DFT results

Ag2In in P63/mmc was studied in GGA-PBE, where its electronic density of states near the Fermi level (within about 0.2 eV) equals 0.259 states/eV per atom. PtNi3GeSi3 in Pm was studied in GGA-PBEsol, where its unit-cell edge length a equals 5.268 Å, its lattice constant b equals 3.423 Å, its c equals 5.745 Å, its D_calc equals 8.464 g/cc, its avg. NN distance rNN equals 2.321 Å and its β angle of the conventional unit cell equals 90.16 degrees. WMoN2 in Pnnm (under biaxial strain of -0.8% in the (001) plane) was studied in GGA-PBE, where its maximum distance from Mo to its first-shell neighbors equals 2.184 Å and its εzz (z normal to the (001) plane) equals 0.657 %. Pd6AlBi in P4/mmm (under uniaxial strain of -1% in the [001] direction) was studied in PET-MAD-S 1.6 (machine-learned potential), where its ΔE vs. the undeformed cell equals 0.525 meV/atom and its uniaxial stress σ (positive in tension) equals -1.063 GPa. Within SevenNet-0 (machine-learned potential), ScGaAl2As4 in P4/mmm is found to have an atomic volume of 19.5 Å3/atom. VHfF7 in P21 was studied in r²SCAN, where its net magnetization equals 0.22 Bohr magnetons per atom. CdI2-type VTe2 was studied in GGA-PBE (remark: doubtful), where its atomic volume equals 27.3 Å3/atom. When VTe2 (C2/m) is measured, the volume is 24.47 Å³/atom (diffraction). Within GGA-PBEsol, ZnCo2S4 in Fd-3m (under uniaxial strain of +3% in the [001] direction) is found to have a ΔE vs. the undeformed cell of 5.199 meV/atom and a uniaxial stress σ (positive in tension) of 3.816 GPa.